Crystal	Space group	System	Functional	Remark	Result	lab value
Cd<sub>3</sub>Hg<sub>2</sub>S<sub>5</sub>	I-4m2	-	HSE06	-	calculated smallest direct gap 1.379 eV	-
TaVGe	P-62m	-	r2SCAN+rVV10	-	V/N 15.2 Å³ per atom	-
ZrPt2Zn	P4/mmm	-	PBEsol	-	heat of formation -0.71 eV/atom	-
ottemannite Sn2S3	Pnma	-1.5% biaxial strain in the (001) plane, other dimensions held	r2SCAN+rVV10	-	average nearest-neighbor distance ⟨d<sub>NN</sub>⟩ 2.554 angstrom; shortest Sn nearest-neighbour distance 2.507 angstrom; longest Sn bond length in the first coordination shell 3.362 angstrom	-
Ga<sub>2</sub>AlP<sub>3</sub>	I-4m2	-	PBEsol	without LO-TO splitting	highest phonon wavenumber at q = 0 (without LO–TO splitting) 445 cm-1	-
Sc<sub>2</sub>HfInC	P4/mmm	+1.5% uniaxial strain along [110]	r2SCAN+rVV10	-	N(E) within ~0.2 eV of E<sub>F</sub> 0.395 states/eV per atom	-
FeCo<sub>2</sub>PdN	P4/mmm	-	PBEsol	-	heat of formation -0.12 eV/atom	-
Cs2HgI	Cmcm	-	r2SCAN	doubtful	N(E) within ~0.2 eV of E<sub>F</sub> 0.408 states/eV per atom	-
Ge<sub>3</sub>S<sub>2</sub>Se<sub>4</sub>	P-3m1	-	r2SCAN+rVV10	-	a 3.534 angstrom; lattice constant c 18.23 angstrom; crystallographic density D<sub>x</sub> 5.034 g/cc; average nearest-neighbor distance ⟨d<sub>NN</sub>⟩ 2.507 angstrom	-
BaSi2	P4332	-	PBEsol	-	longitudinal wave speed c<sub>L</sub> in a polycrystal 4.918 km/s; transverse wave speed c<sub>T</sub> in a polycrystalline solid 2.846 km/s; Θ<sub>D</sub> (elastic) 323.2 K	BaSi2 (Pnma): longitudinal speed of sound = 4.1 km/s (measured sound velocity), Debye temperature = 260 K
CsK<sub>3</sub>Au<sub>2</sub>Bi<sub>2</sub>	Pm	-	PBEsol	-	effective mass of electrons 0.26 mₑ	-
SnCd2ZnO4	Imma	-	r2SCAN	doubtful: the gap is so narrow that the bands may be crossed or inverted	calculated smallest direct gap 0.824 eV	-
LaO<sub>2</sub>	I4<sub>1</sub>/amd	-	PET-OMat-S (machine-learned potential)	-	relative energy E<sub>rel</sub> (reference: Immm structure) 355.3 meV per atom	-
CaZr<sub>2</sub>Ir<sub>2</sub>	I4/mmm	-	LDA	-	N(E) within ~0.2 eV of E<sub>F</sub> 0.695 states/eV per atom	-
K<sub>2</sub>SnWO<sub>6</sub>	Fm-3m	-	HSE06	-	heat of formation -1.98 eV/atom	-
Zr<sub>2</sub>AgIn	Pmmm	-	PET-OMAD-S (machine-learned potential)	without LO-TO splitting	highest phonon wavenumber at q = 0 (without LO–TO splitting) 208 cm-1	-
CaAuRuSi<sub>2</sub>	I-4m2	-	r2SCAN-L	-	N(E) within ~0.2 eV of E<sub>F</sub> 0.527 states/eV per atom	-
RuSi	Pnma	-	r2SCAN	-	lowest zone-center optical phonon frequency (negative if imaginary) 131.8 cm-1	-
Bi<sub>2</sub>Sb<sub>2</sub>S<sub>2</sub>TeSe<sub>3</sub>	Cm	-	SevenNet-0+D3(BJ) (machine-learned potential)	-	modulus of rigidity (Hill average) 12.09 GPa; Young's modulus E in the Hill approximation 32.66 GPa; largest normal-mode wavenumber at the simulation cell's Brillouin-zone center 221.4 cm-1; formation energy referenced to the Cm phases of BiSbSTe<sub>2</sub> and BiSbSSe<sub>2</sub> -6.650 meV per atom; VRH Poisson's ratio 0.351	-
AgMnO<sub>2</sub>	C2/m	-1% biaxial strain in the (100) plane	LDA	not the ground state	magnetic moment 0.98 μB per atom	-
BaLaMnO4	I4mm	-	PBEsol+SOC	-	magnetic moment 0.57 μB per atom	-
K2Te	Fm-3m	-	r2SCAN	-	calculated band-gap energy 2.59 eV	-
alpha-TiCr<sub>2</sub>	-	-	HSEsol	without LO-TO splitting	highest phonon wavenumber at q = 0 (without LO–TO splitting) 423 cm-1	-
Ba<sub>3</sub>Ti<sub>2</sub>O<sub>7</sub>	Fmm2	-0.75% uniaxial strain along [010]	rigid-ion Morse (force field)	doubtful	strain energy per atom 0.322 meV per atom; uniaxial stress σ (positive in tension) -1.003 GPa	-